Computed values

Task: estimate the HSE result for CaGe2Te3 in Immm.
Answer: calculated minimum direct band gap 1.146 eV

Q: What does rVV10 give for Ti2SnS6 in C2/m?
A: The bulk modulus K is 38 GPa.

Q: What does GGA-PBEsol give for Co2SbAsSe2 in P2_1 (remark: without LO-TO splitting)?
A: The ω_max(Γ) is 303 cm-1.

Task: estimate the MACE-MPA-0 (machine-learned potential) result for ZnPbF6 in R-3 (+3% uniaxial strain along [1-100]).
Answer: mean atomic volume 15.8 Å^3/atom
Experimentally, unstrained ZnPbF6 (R-3) has a volume of 13.86 Å³/atom (diffraction).